When AgCaFS (#54) is calculated with r²SCAN+rVV10, the V/N is 17 Å³ per atom.
We ran r2SCAN meta-GGA on Ba3Ca2N6Si2 (#15) and found that its V/N is 17 Å³ per atom.
When S4Sc2Sr (#63) is calculated with r2SCAN meta-GGA, the V/N is 22 Å³ per atom. Measurements on S4Sc2Sr (Pnma) find a volume of 21.44 Å³/atom (diffraction).
When CdSn4Te (#164) is calculated with DFT (PBEsol), the V/N is 35 Å³ per atom.
We ran r2SCAN meta-GGA on O8PbSr7 (#225) and found that its V/N is 17 Å³ per atom.
When MgPd3Te4 (P-3m1) is calculated with DFT (PBEsol), the V/N is 22 Å³ per atom.
When Mn3O8Te2 (#12) is calculated with r²SCAN+U+rVV10, the V/N is 14 Å³ per atom.
When Co4Pt (#87) is calculated with r2SCAN meta-GGA, the V/N is 12 Å³ per atom.
We ran r2SCAN meta-GGA on Ni2Pd4Pt3 (#107) and found that its V/N is 14 Å³ per atom.
We ran r2SCAN meta-GGA on Ca2O8TeW (#13) and found that its V/N is 14 Å³ per atom.
When Ti36SnSi17N18 (P-6m2) is calculated with DFT (PBEsol), the V/N is 12 Å³ per atom.
We ran r2SCAN meta-GGA on Ca15GeIn31LiO64 (#160) and found that its V/N is 14 Å³ per atom.
We ran DFT-LDA on orthorhombic PW and found that its V/N is 14 Å³ per atom. In experiments on PW (Pnma), the volume is 14.39 Å³/atom (diffraction).
We ran r²SCAN+U on O6TiV2 (#8) and found that its V/N is 11 Å³ per atom.
We ran HSE06 hybrid DFT on BiSc3O6 (Ia-3) and found that its V/N is 13 Å³ per atom.
We ran r2SCAN meta-GGA on BNaPd6Y (#216) and found that its V/N is 16 Å³ per atom.
When O8TlV3 (#13) is calculated with r²SCAN+rVV10, the V/N is 15 Å³ per atom. When O8TlV3 (P21/m) is measured, the volume is 13.55 Å³/atom (diffraction).
When Mn2O6Ti (#136) is calculated with r2SCAN meta-GGA, the V/N is 10 Å³ per atom.
When Al5GaO9 (#158) is calculated with r2SCAN meta-GGA, the V/N is 9 Å³ per atom.
When S2Sc2Si2SrY (#59) is calculated with r2SCAN meta-GGA, the V/N is 21 Å³ per atom.
When Be2AlSbTe2 (Imm2) is calculated with r²SCAN+rVV10, the V/N is 25 Å³ per atom.
When CN3Ti5 (#160) is calculated with r2SCAN meta-GGA, the V/N is 11 Å³ per atom.
We ran r2SCAN meta-GGA on AlGe2IrNi (#99) and found that its V/N is 15 Å³ per atom.
We ran r2SCAN meta-GGA on Li2Pt3Th (#191) and found that its V/N is 16 Å³ per atom.